{"compound": "monoclinic SnO₂", "space_group": "P2₁/c, #14", "system": "in the unit cell of ZrO₂", "method": "PBEsol", "calculated band gap [eV]": 0.19, "measured": "unstrained SnO2 (P42/mnm): band gap = 3.6 eV (0 K)"}
{"compound": "monoclinic Cr₂HfAlN₄", "space_group": "P2/m, #10", "method": "PET-OMat-S (machine-learned potential)", "remark": "without LO-TO splitting", "highest zone-center phonon [cm⁻¹]": 681}
{"compound": "cubic ordered Al₀.₅In₀.₅", "space_group": "Fd3̄m, #227", "method": "PET-OMAD-S (machine-learned potential)", "energy relative to the P4/mmm order [meV/atom]": 8.572}
{"compound": "cuprite (Cu₂O)", "method": "r2SCAN", "volume [Å³ per atom]": 12.9, "measured": "volume = 12.96 Å³/atom (diffraction)"}
{"compound": "rhombohedral VMoC₂", "space_group": "R3̄m, #166", "system": "P = 9 GPa", "method": "LDA", "density of states within about 0.2 eV of the Fermi level [states/eV per atom]": 0.519, "mean Fermi velocity [10⁵ m/s]": 5.404}
{"compound": "rhombohedral ordered InTe₀.₅Se₀.₅", "space_group": "R3m, #160", "method": "LDA", "volume [Å³ per atom]": 31.2}
{"compound": "dhcp Pd", "space_group": "P63/mmc", "system": "+3% biaxial strain in the (0001) plane", "method": "PBE", "density of states within about 0.2 eV of the Fermi level [states/eV per atom]": 2.324, "energy relative to the unstrained cell [meV/atom]": 19.20, "mean in-plane stress, positive in tension [GPa]": 6.183}
{"compound": "tetragonal SrCu₂Ge₂", "space_group": "I4/mmm, #139", "method": "LDA", "formation energy [eV per atom]": -0.42}